| Crystal | Symmetry | Theory | Remark | Result | lab value |
|---|---|---|---|---|---|
| monoclinic SiO2 | Cc | WC | doubtful: it includes the strain energy of another functional's geometry | heat of formation -2.77 eV per atom | formation enthalpy -907.4 kJ/mol, or -3.135 eV/atom (298.15 K, assessed thermochemical data) |
| rhombohedral GeSi4 | R3m | DFT-PBE | - | unit-cell edge length a 3.903 angstrom; c 47.76 angstrom; crystal density 2.925 g/cc; avg. NN distance r_NN 2.376 angstrom; min. Ge–1NN distance 2.401 angstrom; longest Ge bond length in the first coordination shell 2.425 angstrom | - |